Calculated properties

Compound  Symmetry  Case  Functional  Remark  Result  experimental value
CuAuPd  I4mm  -  LAK  doubtful: it relaxed to a cell whose proportions differ from the given one's by over 8%  E_form -0.1 eV/atom  -
LiYSe2  R3m  -  TPSS  doubtful: it includes the strain energy of another functional's geometry  E_form -1.8 eV/atom  -
half-Heusler PtTiGe  -  uniaxial strain ε = -1% along [001]  WC  without LO-TO splitting  ω_max(Γ) 252 cm⁻¹  -
PtRuO4  Cmmm  +2.4% (001) biaxial strain  DFT-PBEsol  -  average DOS within approximately ±0.2 eV of the Fermi level 0.623 states/eV per atom; energy difference ΔE with respect to the unstrained lattice 14.04 meV/atom; avg. in-plane stress (+ = tension) 8.620 GPa  -
L12 Ni3Sn  Pm-3m  +3% biaxial strain in the (001) plane  DFT-HSE06  -  calculated bandgap 0.0 eV  unstrained Ni3Sn (P63/mmc): band gap 0 eV (metallic, no gap)
AlRhZrMg  F-43m  -  DFT-HSE06  -  calculated smallest direct gap 1.660 eV; reciprocal of the direction-averaged inverse hole effective mass 0.731 m0  -
Ag3RbTe2  P-3m1  -  PET-OMat-S (machine-learned potential)  without LO-TO splitting  ω_max(Γ) 214 cm⁻¹  -
Cs2PbZn2Se4  C2/m  -  DFT-PBEsol  -  electron effective mass m* 0.41 m0  -
ZnNiIrSr  R3m  -  DFT-PBEsol  -  wavenumber of the lowest-lying optical phonon at the Brillouin zone centre (negative if imaginary) 71.19 cm⁻¹; phonon contribution to the basal-plane electrical resistivity at 300 K 17.54 μΩ cm; c-axis electron-phonon resistivity at 300 K 48.36 μΩ cm; electron-phonon coupling parameter 0.254; electron mean free path at 300 K 9.392 nm  -
AgBa2As  R3m  -  DFT-r2SCAN  -  electron effective mass m* 0.41 m0  -
Pb4Se3S  Cm  same cell size and shape as Sn4Se3S  DFT-PBEsol  -  calculated bandgap 0.9 eV  -
HgMgO2  R-3m  pressure: 16 GPa  DFT-HSE06  -  calculated bandgap 2.8 eV  -
ZnHgS2  P3m1  -  DFT-PBEsol  -  modulus of rigidity (Hill average) 22.02 GPa; E_VRH 59.47 GPa; elastic modulus C11 90.19 GPa; elastic modulus C12 49.82 GPa; elastic modulus C13 48.59 GPa  -
NaBrF2  P63/mmc  at 12 GPa  PET-OMAD-S (machine-learned potential)  without LO-TO splitting  ω_max(Γ) 594 cm⁻¹  -
MgAl2O4 spinel  Fd-3m  +1.6% uniaxial strain along [110], other dimensions held  rSCAN  -  calculated bandgap 6.0 eV  -
Zn3Hg2Cd3S8  P3m1  pressure: 1.5 GPa  DFT-HSE06  -  wavenumber of the lowest-lying optical phonon at the Brillouin zone centre (negative if imaginary) 18.42 cm⁻¹  -
CdCu2I4  P-42m  -  DFT-r2SCAN  -  atomic volume 33 Å^3/atom  -
SnMoW2C4  P3m1  -  HSE12s+SOC  -  atomic volume 13 Å^3/atom  -
PbSi3CGe3  Pmm2  +3.6% (100) biaxial strain  DFT-HSE06  -  atomic volume 21 Å^3/atom  -
WLaN2  P4/mmm  -  DFT-r2SCAN  -  E_form -1.2 eV/atom  -
Cs2GeF6  Fm-3m  -  DFT-r2SCAN  -  a-axis length 8.957 Å; density 4.182 g/cm³; average nearest-neighbor distance 2.121 Å  a = 9.01 Å (K2PtCl6 type (J1_1)), density 4.1 g/cm³ (I1_1)
CsGeTlCl6  P312  -  DFT-PBEsol  -  elastic modulus C33 14.08 GPa; elastic modulus C44 5.66 GPa; ν_VRH 0.406; speed of sound (longitudinal, polycrystalline) 2.277 km/s; transverse sound velocity vt of the polycrystalline aggregate 0.904 km/s; θD^el 93.73 K  -
Zn5MgS4Te2  Cm  -  DFT-r2SCAN  -  electron effective mass m* 0.19 m0  -
Mg3Zn2Se5  I-4m2  -  DFT-PBEsol  -  θD^el 249.5 K  -
ScTlSSe  P-6m2  -  SevenNet-l3i5 (machine-learned potential)  -  modulus of rigidity (Hill average) 20.61 GPa; E_VRH 53.39 GPa; elastic modulus C11 76.33 GPa; elastic modulus C12 29.10 GPa; elastic modulus C13 27.21 GPa; elastic modulus C33 71.23 GPa  -
Y2S2Se  Immm  -  DFT (LDA)  -  E_form -2.2 eV/atom  -
Ag3C3N3TeS2  Cm  -  PET-MAD-S 1.6 (machine-learned potential)  -  modulus of rigidity (Hill average) 4.49 GPa; E_VRH 12.66 GPa; maximum zone-centre phonon frequency ω_max of the modelled cell 2175 cm⁻¹; enthalpy of mixing ΔH_mix from the R3m end members AgCNS and AgCNTe 3.604 meV/atom; ν_VRH 0.411; speed of sound (longitudinal, polycrystalline) 3.001 km/s  -
SnSrAs  P21/m  -  DFT-PBEsol  -  calculated bandgap 0.0 eV  -
NbMoRu  P4/nmm  -  DFT-HSE06  -  E_form -0.2 eV/atom  -
Hf3S5Se  Cm  -  TASK  -  reciprocal of the direction-averaged inverse hole effective mass 0.538 m0  -
Mg2Pb2PAs3  C2  -  DFT-PBEsol  -  calculated bandgap 0.0 eV  -
RuTi3  Fm-3m  -  DFT-PBEsol  -  E_form -0.3 eV/atom  -